{"compound": "h-boron nitride", "method": "GFN1-xTB (tight binding)", "compression modulus [GPa]": 127, "expt.": "bulk modulus = 25.6 GPa (hexagonal layered, AA' stacking)"}
{"compound": "face-centered cubic palladium", "method": "GGA-PBE", "compression modulus [GPa]": 169, "expt.": "bulk modulus = 189 GPa (isothermal)"}
{"compound": "monoclinic CoCd3O4", "space_group": "#6", "method": "MACE-MPA-0 (machine-learned potential)", "compression modulus [GPa]": 99}
{"compound": "tetragonal zinc aluminum selenide", "space_group": "#82", "method": "GGA-PBE", "compression modulus [GPa]": 38, "expt.": "bulk modulus = 43.7 GPa (defect chalcopyrite, second-order Birch-Murnaghan fit, high-pressure X-ray diffraction)"}
{"compound": "trigonal InGaAlP3", "space_group": "#156", "system": "at the lattice parameters of InGaAlAs3", "method": "PET-MAD-S 1.6 (machine-learned potential)", "compression modulus [GPa]": 47}
{"compound": "GaAs", "space_group": "P63mc", "system": "on the lattice of InAs", "method": "GFN1-xTB (tight binding)", "compression modulus [GPa]": 26, "expt.": "unstrained GaAs (F-43m): bulk modulus = 74.8 GPa"}
{"compound": "ZnAg3", "space_group": "Cmmm", "method": "LDA", "compression modulus [GPa]": 134}
{"compound": "trigonal In4Ga4Sb3As5", "space_group": "#156", "method": "MACE-MPA-0 (machine-learned potential)", "compression modulus [GPa]": 49}
{"compound": "trigonal Ga2AlPAs2", "space_group": "#156", "method": "PET-MAD-S 1.6 (machine-learned potential)", "compression modulus [GPa]": 69}
{"compound": "CsCl-type InRh", "space_group": "Pm-3m", "method": "PET-MAD-S 1.6 (machine-learned potential)", "compression modulus [GPa]": 141}
{"compound": "bcc niobium metal", "method": "GGA-PBEsol", "compression modulus [GPa]": 183, "expt.": "bulk modulus = 170 GPa (polycrystal, 293 K)"}
{"compound": "B2 MgAu", "space_group": "#221", "method": "GGA-PBEsol", "compression modulus [GPa]": 93}